{"compound": "tetragonal double perovskite Sr2GaSbO6", "experimental value": "band gap = 3.52 eV (powder, 295 K, diffuse reflectance)", "method": "DFT-HSE06", "calculated Eg [eV]": 3.34}
{"compound": "Pd2SbPo", "space_group": "P-6m2", "system": "(20-21) surface", "method": "r²SCAN+rVV10", "E_surf [J/m^2]": 0.79}
{"compound": "monoclinic CuPt2S4", "space_group": "P2/m, no. 10", "method": "r²SCANh", "net magnetization [μB/atom]": 0.00}
{"compound": "orthorhombic Sr2Sb2O7", "space_group": "Imma, no. 74", "experimental value": "band gap = 3.86 eV (powder, UV-vis diffuse reflectance)", "method": "DD-r²SCANH with spin-orbit coupling", "calculated Eg [eV]": 4.63}
{"compound": "tetragonal Ti5In2Sb(110)", "space_group": "I4/mcm, no. 140", "method": "the study of adsorption in HSE06+D4 (starting from r²SCAN's structures)", "H adsorption energy (HSE06+D4) [eV]": -0.805}
{"compound": "orthorhombic Y6RhAg5", "space_group": "Cmmm, no. 65", "method": "DFT-r2SCAN", "rigidity modulus [GPa]": 28, "elastic modulus [GPa]": 75}
{"compound": "rhombohedral Zr3TaSe8", "space_group": "R-3m, no. 166", "method": "r²SCAN+D4", "rigidity modulus [GPa]": 18, "elastic modulus [GPa]": 46}
{"compound": "tetragonal PdPt3", "space_group": "I4/mmm, no. 139", "method": "DFT-r2SCAN", "V/N [Å³ per atom]": 15.3}
{"compound": "rhombohedral Ta11NbN12", "space_group": "R32, no. 155", "method": "DFT-r2SCAN", "density [g/cm^3]": 14.46, "decomposition energy (negative if stable) [meV per atom]": 21, "cohesion energy [eV atom⁻¹]": 7.65, "Fermi-level density of states [per eV per atom]": 0.03}
{"compound": "Nb2PdTe6", "space_group": "C2/m", "method": "r²SCAN+rVV10", "density [g/cm^3]": 7.36, "decomposition energy (negative if stable) [meV per atom]": 31, "cohesion energy [eV atom⁻¹]": 4.12, "Fermi-level density of states [per eV per atom]": 0.40}
{"compound": "orthorhombic Sc2W3O12(100)", "space_group": "Pbcn, no. 60", "method": "DFT-r2SCAN", "E_surf [J/m^2]": 0.40}
{"compound": "2H-AgGaO2", "space_group": "P63/mmc", "method": "r²SCAN+rVV10", "rigidity modulus [GPa]": 48, "elastic modulus [GPa]": 131}
{"compound": "triclinic Ge8Te7S", "space_group": "P-1, no. 2", "method": "r²SCAN+D4", "net magnetization [μB/atom]": 0.00}
{"compound": "triclinic RuGa15Bi8P8(100)", "space_group": "P1, no. 1", "method": "DFT-r2SCAN", "work function Φ [eV]": 4.15}
{"compound": "monoclinic MnIn17Al18P36", "space_group": "Pm, no. 6", "method": "DFT-PBEsol", "rigidity modulus [GPa]": 33, "elastic modulus [GPa]": 88}
{"compound": "cubic MgCd3Te4", "space_group": "P-43m, no. 215", "system": "point defect O_i", "method": "the study of a defect (r²SCAN+rVV10, against HSE06's band edges)", "defect formation energy for a midgap Fermi level, minimized over the allowed atomic chemical potentials [eV]": 3.13, "formation energy of the interstitial with the Fermi level at midgap, referenced to the pure element [eV]": -0.95}
{"compound": "cubic Laves phase ZrIr2(311)", "method": "DFT-r2SCAN", "E_surf [J/m^2]": 2.21}
{"compound": "orthorhombic Ca5Al2Sb6", "space_group": "Pbam, no. 55", "method": "DFT-r2SCAN", "enthalpy of formation [eV atom⁻¹]": -0.95}
{"compound": "Hf12TiN7", "space_group": "R-3", "method": "DFT-PBEsol", "K0 [GPa]": 187}
{"compound": "rhombohedral Li6Ag2Sn", "space_group": "R-3m, no. 166", "method": "r²SCAN+rVV10", "V/N [Å³ per atom]": 16.4}
{"compound": "rhombohedral Hf4N3", "space_group": "R-3m, no. 166", "method": "DFT-r2SCAN", "net magnetization [μB/atom]": 0.00}
{"compound": "LiMgRhGa", "space_group": "F-43m", "method": "DFT-r2SCAN", "net magnetization [μB/atom]": 0.00}
{"compound": "monoclinic Ca7Sn4VSe16", "space_group": "C2/m, no. 12", "method": "HSEsol", "calculated Eg [eV]": 1.06}
{"compound": "orthorhombic CuHg2GaS4", "space_group": "Pmn21, no. 31", "method": "r²SCANh", "enthalpy of formation [eV atom⁻¹]": -0.49}
{"compound": "tetragonal MgAl2GeN4", "space_group": "I-42m, no. 121", "method": "PBE0", "enthalpy of formation [eV atom⁻¹]": -1.04}
{"compound": "wurtzite BeTe", "space_group": "P63mc", "system": "no spin", "method": "r²SCAN+rVV10", "enthalpy of formation [eV atom⁻¹]": -0.45}
{"compound": "orthorhombic Pd4Te(100)", "space_group": "Fdd2, no. 43", "method": "DFT-r2SCAN", "E_surf [J/m^2]": 0.99}
{"compound": "ZrTi", "space_group": "Pmma", "system": "(100) surface", "method": "DFT-r2SCAN", "E_surf [J/m^2]": 1.91}
{"compound": "Y2MoTe3O12", "space_group": "Pnma", "method": "r²SCAN+rVV10", "exfoliation energy [meV Å⁻²]": 38.6, "exfoliation energy without dispersion correction [meV Å⁻²]": 19.3}
{"compound": "LBO (LiB3O5)", "method": "DFT-r2SCAN", "electron polaron migration barrier [eV]": 0.60}
{"compound": "Zn8WTe7O32", "space_group": "C2", "method": "r²SCANh", "net magnetization [μB/atom]": 0.00}
{"compound": "Pd6Ag3Te", "space_group": "P21/m", "system": "interstitial Ne", "method": "DFT-r2SCAN", "ΔV_rel(Ne_i) [Å3]": 23.6, "difference in total cell magnetic moment (with minus without one interstitial Ne atom) [μB]": 0.00}